Simulation summary

Within HSE, LaAgTiO4 [P4/nmm] (at 12 GPa) is found to have a lattice parameter a of 3.645 Å, a lattice parameter c of 12.98 Å, a ρ of 6.905 g cm⁻³, an average nearest-neighbor distance of 2.029 Å, a shortest La–neighbor distance in the first coordination shell of 2.342 Å and a longest La–X distance (X = first-shell neighbor) of 2.622 Å. In experiments on LaAgTiO4 (P4/nmm) at ambient pressure, a = 3.747, c = 13.275 Å (diffraction).

Within r²SCAN+rVV10, C6H8Cl2N2Pd [P2/c] (biaxially strained by +2% in the (010) plane) is found to have a lattice parameter a of 7.070 Å, a length of lattice vector b of 10.33 Å, a lattice parameter c of 6.699 Å, a ρ of 2.158 g cm⁻³, an average nearest-neighbor distance of 1.278 Å and a shortest N–neighbor distance in the first coordination shell of 1.024 Å. Experimentally, C6H8Cl2N2Pd (P2/c) has a = 7.073, b = 10.408, c = 6.702 Å (single crystal, 296 K, single-crystal X-ray diffraction, on the paper's own axes).